Compound	Symmetry	Theory	Remark	Result	measured
Sn3HfO8	P2	r2SCAN+rVV10	-	calculated lowest direct bandgap 3.15 eV	-
Sr2BN2F	Pnma	DFT-HSE06	-	calculated lowest direct bandgap 3.63 eV	-
Hg6SnAs2S2F6	P3m1	DFT-r2SCAN	-	calculated lowest direct bandgap 2.70 eV	-
NaB4P5	P-4m2	DFT-HSE06	-	calculated lowest direct bandgap 2.55 eV	-
WNbS3Cl	P3m1	HSE06+D3	-	calculated lowest direct bandgap 1.74 eV; calculated E_g^SOC 1.04 eV; ρ 6.48 g/cm³; energy relative to competing phases 43 meV per atom	-
ZnNdSbO	P4/nmm	HSEsol	4f levels left out	calculated lowest direct bandgap 0.80 eV	-
LiCsO	Pnma	optB86b-vdW	-	calculated lowest direct bandgap 2.71 eV	-
CsAlSb4Si2Se12	P-42c	DFT-HSE06	-	calculated lowest direct bandgap 2.44 eV; calculated E_g^SOC 2.36 eV	-
GaNaSe2	I-42d	DFT-HSE06	-	calculated lowest direct bandgap 2.81 eV; calculated E_g^SOC 2.76 eV	-
Be2HgTe3	Pmn2_1	DFT-HSE06	-	calculated lowest direct bandgap 1.57 eV; calculated E_g^SOC 1.43 eV	-
tetragonal TaGdBa2O6	-	DFT-HSE06	-	calculated lowest direct bandgap 5.04 eV	-
alpha-TaBiO4	-	DFT-HSE06	-	calculated lowest direct bandgap 4.49 eV; calculated E_g^SOC 4.18 eV	TaBiO4 (phase not stated): band gap = 2.7 eV; TaBiO4 (P-1): band gap = 3.06 eV (powder, UV-vis diffuse reflectance)
KLi2Ba2F7	I4/mmm	DFT-HSE06	-	calculated lowest direct bandgap 8.16 eV	-
SnMgCa2Te4	R-3m	DFT-HSE06	-	calculated lowest direct bandgap 1.93 eV; calculated E_g^SOC 1.69 eV	-
SrGe	P2_1/c	DFT-HSE06	-	calculated lowest direct bandgap 0.85 eV; calculated E_g^SOC 0.60 eV	-
MgSi2C2	R-3m	DFT-HSE06	-	calculated lowest direct bandgap 3.21 eV	-
Ta2CdHgO7	Imma	DFT-HSE06	-	calculated lowest direct bandgap 3.48 eV; ρ 9.21 g/cm³; energy relative to competing phases -5 meV per atom	-
SnTe	Cmcm	rev-vdW-DF2	-	calculated lowest direct bandgap 0.35 eV	SnTe (NaCl type, Fm-3m): band gap = 0.3 eV
AlBiO3	Pnma	DFT-HSE06	-	calculated lowest direct bandgap 3.71 eV; ρ 8.77 g/cm³; energy relative to competing phases 96 meV per atom	AlBiO3 (perovskite, R3c): density = 8.201 g/cm³ (from unit-cell volume)
Na4FeS4	P-421c	DFT-HSE06	-	calculated lowest direct bandgap 0.27 eV	-
CdMgO2	Pna2_1	DFT-HSE06	-	calculated lowest direct bandgap 2.90 eV; calculated E_g^SOC 2.89 eV	-
Sr5Ba4B6N12	P-43m	DFT-r2SCAN	-	calculated lowest direct bandgap 2.46 eV	-
Lu7RhGe4O20	P1	DFT-HSE06	-	calculated lowest direct bandgap 3.68 eV; calculated E_g^SOC 3.65 eV	-
K2AsP2	Fmmm	DFT-HSE06	-	calculated lowest direct bandgap 1.14 eV; calculated E_g^SOC 1.14 eV	-
CuSO3F	C2/m	DFT-HSE06	-	calculated lowest direct bandgap 3.24 eV	-
FeSi15H14	P3	DFT-HSE06	-	calculated lowest direct bandgap 2.09 eV	-
GaInO3 II	-	DFT-HSE06	-	calculated lowest direct bandgap 3.54 eV; calculated E_g^SOC 3.31 eV; ρ 6.73 g/cm³; energy relative to competing phases 10 meV per atom	GaInO3 (β-Ga2O3 type, C2/m): band gap = 3.3 eV (approximate)
AgPt2Se4	P2/m	DFT-HSE06	-	calculated lowest direct bandgap 1.11 eV; calculated E_g^SOC 0.70 eV	-
SnLa2O5	Pnma	DFT-r2SCAN	-	calculated lowest direct bandgap 3.64 eV	-
NbTaO5	I4_1md	DFT-HSE06	-	calculated lowest direct bandgap 3.71 eV; calculated E_g^SOC 3.10 eV	-
TaSbO5	P2_1/c	DFT-HSE06	-	calculated lowest direct bandgap 2.62 eV	-
Cd3SeS2	Immm	DFT-HSE06	-	calculated lowest direct bandgap 0.70 eV; calculated E_g^SOC 0.70 eV	-